{"formula": "Na2Ti2Sb2O", "sg": "I4/mmm", "xc": "DFT-r2SCAN", "a-axis lattice constant [Å]": 4.168, "lattice constant c [Å]": 16.510, "lab value": "a = 4.153, c = 16.56 Å (diffraction)"}
{"formula": "α-GeS", "xc": "PBE+D3", "remark": "D3 may have made this false", "a-axis lattice constant [Å]": 10.657, "unit cell dimension b [Å]": 3.680, "lattice constant c [Å]": 4.357, "lab value": "a = 10.481, b = 3.646, c = 4.299 Å (diffraction, on the paper's own axes)"}
{"formula": "fcc Ca", "sg": "Fm-3m", "xc": "OFR2", "a-axis lattice constant [Å]": 5.501, "lab value": "a = 5.59 Å"}
{"formula": "arcanite (K2SO4)", "xc": "r2SCAN0", "a-axis lattice constant [Å]": 7.420, "unit cell dimension b [Å]": 5.723, "lattice constant c [Å]": 10.002, "lab value": "a = 7.478, b = 5.77, c = 10.071 Å (296 K, diffraction, on the paper's own axes)"}
{"formula": "beta-GeS2", "sg": "P21/c", "xc": "HSEsol", "a-axis lattice constant [Å]": 6.727, "unit cell dimension b [Å]": 16.159, "lattice constant c [Å]": 12.161, "angle between the a and c axes [degrees]": 91.17, "lab value": "a = 6.695, b = 16.037, c = 11.423 Å (monoclinic layered, single crystal, 300 K, single-crystal X-ray diffraction, on the paper's own axes)"}
{"formula": "In2Te3", "sg": "Imm2", "xc": "revTPSS", "a-axis lattice constant [Å]": 4.386, "unit cell dimension b [Å]": 13.220, "lattice constant c [Å]": 6.274}
{"formula": "CdSb", "sg": "Pbca", "xc": "rev-vdW-DF2", "a-axis lattice constant [Å]": 6.553, "unit cell dimension b [Å]": 8.339, "lattice constant c [Å]": 8.622, "lab value": "a = 6.47 Å (300 K, on the paper's own axes)"}
{"formula": "Ba9SrTi10O30", "sg": "P4", "xc": "r2SCAN+D4", "a-axis lattice constant [Å]": 8.855, "lattice constant c [Å]": 8.142}
{"formula": "Cs2AgBiBr6", "sg": "Fm-3m", "xc": "vdW-DF2", "a-axis lattice constant [Å]": 11.686, "lab value": "a = 11.25 Å (cubic double perovskite, powder X-ray diffraction)"}
{"formula": "rhombohedral Sb2Te3", "xc": "vdW-DF3-opt2", "a-axis lattice constant [Å]": 4.315, "lattice constant c [Å]": 30.261, "lab value": "a = 4.264, c = 30.458 Å (tetradymite, 298 K)"}
{"formula": "KNb3O8", "sg": "Cmcm", "xc": "r2SCAN0", "a-axis lattice constant [Å]": 3.775, "unit cell dimension b [Å]": 21.267, "lattice constant c [Å]": 8.899, "lab value": "a = 3.799, b = 21.16, c = 8.903 Å (diffraction, on the paper's own axes)"}
{"formula": "NaMnF3", "sg": "Pnma", "xc": "revPBE", "a-axis lattice constant [Å]": 5.902, "unit cell dimension b [Å]": 8.254, "lattice constant c [Å]": 5.705, "lab value": "a = 5.747, b = 8.004, c = 5.548 Å (diffraction, on the paper's own axes)"}
{"formula": "cristobalite-type BPO4", "xc": "DFT-r2SCAN", "a-axis lattice constant [Å]": 4.357, "lattice constant c [Å]": 6.661, "lab value": "a = 4.34, c = 6.65 Å (tetragonal, grown by chemical transport)"}
{"formula": "Zn2In2S5", "sg": "R3m", "xc": "r2SCAN+D4", "a-axis lattice constant [Å]": 3.868, "lattice constant c [Å]": 45.514, "lab value": "a = 3.85, c = 46.27 Å (IIIa, 300 K)"}
{"formula": "hexagonal Laves phase CaMg2", "xc": "DFT-PBEsol", "a-axis lattice constant [Å]": 6.196, "lattice constant c [Å]": 9.950, "lab value": "a = 6.22, c = 10.1 Å (MgZn2 type (C14))"}
{"formula": "orthorhombic CaGeO3 perovskite", "xc": "vdW-DF-cx", "a-axis lattice constant [Å]": 5.309, "unit cell dimension b [Å]": 7.466, "lattice constant c [Å]": 5.270, "lab value": "a = 5.269, b = 7.445, c = 5.261 Å (diffraction, on the paper's own axes)"}
{"formula": "LaPt", "sg": "Cmcm", "xc": "DFT-HSE06", "a-axis lattice constant [Å]": 3.986, "unit cell dimension b [Å]": 11.055, "lattice constant c [Å]": 4.602, "lab value": "a = 3.974, b = 11.037, c = 4.558 Å (on the paper's own axes)"}
{"formula": "Na2SrGeS4", "sg": "R3c", "xc": "vdW-DF3-opt2", "a-axis lattice constant [Å]": 23.465, "lattice constant c [Å]": 6.924, "lab value": "a = 23.543, c = 6.946 Å (296 K, diffraction)"}
{"formula": "V5Ge3", "sg": "I4/mcm", "xc": "MS2", "a-axis lattice constant [Å]": 9.524, "lattice constant c [Å]": 4.784, "lab value": "a = 9.55, c = 4.83 Å (W5Si3 type)"}
{"formula": "YAl2", "sg": "Fd-3m", "xc": "DFT-r2SCAN", "a-axis lattice constant [Å]": 7.855, "lab value": "a = 7.863 Å (powder XRD)"}
{"formula": "Pb3Bi(PO4)3", "sg": "Cc", "xc": "vdW-DF2", "a-axis lattice constant [Å]": 10.696, "unit cell dimension b [Å]": 15.108, "lattice constant c [Å]": 9.253, "angle between the a and c axes [degrees]": 125.25}
{"formula": "Ba3Er2P4S16", "sg": "Pbcn", "xc": "DFT-r2SCAN", "a-axis lattice constant [Å]": 19.248, "unit cell dimension b [Å]": 10.315, "lattice constant c [Å]": 12.658, "lab value": "a = 19.078, b = 10.241, c = 12.568 Å (293 K, diffraction, on the paper's own axes)"}
{"formula": "sigma-Ta2Al", "xc": "PBE0", "a-axis lattice constant [Å]": 9.916, "lattice constant c [Å]": 5.191, "lab value": "a = 9.828, c = 5.232 Å (Nb2Al type)"}
{"formula": "SrB6", "sg": "Pm-3m", "xc": "AM05", "a-axis lattice constant [Å]": 4.174, "lab value": "a = 4.2 Å (CaB6 type (D21))"}
{"formula": "Fe2P-type Pd2Ge", "xc": "DFT-HSE06", "a-axis lattice constant [Å]": 6.688, "lattice constant c [Å]": 3.464, "lab value": "a = 6.673, c = 3.386 Å (Fe2P type)"}
{"formula": "BaCuSF", "sg": "P4/nmm", "xc": "r2SCAN-L", "a-axis lattice constant [Å]": 4.100, "lattice constant c [Å]": 9.046, "lab value": "a = 4.123, c = 9.033 Å"}
{"formula": "Ti2Ag", "sg": "I4/mmm", "xc": "MS2", "a-axis lattice constant [Å]": 2.949, "lattice constant c [Å]": 11.664, "lab value": "a = 2.95 Å (MoSi2 type (C11b))"}
{"formula": "Ba2CoWO6", "sg": "Fm-3m", "xc": "revPBE", "a-axis lattice constant [Å]": 8.222, "lab value": "a = 8.108 Å (diffraction)"}
{"formula": "C15 CaAl2", "sg": "Fd-3m", "xc": "vdW-DF3-opt2", "a-axis lattice constant [Å]": 7.947, "lab value": "a = 8.038 Å (Cu2Mg type)"}
{"formula": "pyrochlore Yb2Ti2O7", "xc": "revTPSS", "a-axis lattice constant [Å]": 10.048, "lab value": "a = 10.03 Å (pyrochlore)"}
{"formula": "V2CAs", "sg": "P63/mmc", "xc": "r2SCAN0", "a-axis lattice constant [Å]": 3.082, "lattice constant c [Å]": 11.072, "lab value": "a = 3.11, c = 11.3 Å (MAX phase)"}
{"formula": "cubic Y2O3", "xc": "HSE06+D3", "a-axis lattice constant [Å]": 10.508, "lab value": "a = 10.6 Å (bixbyite, phase in directionally solidified NiO-Y2O3 eutectic, X-ray diffraction)"}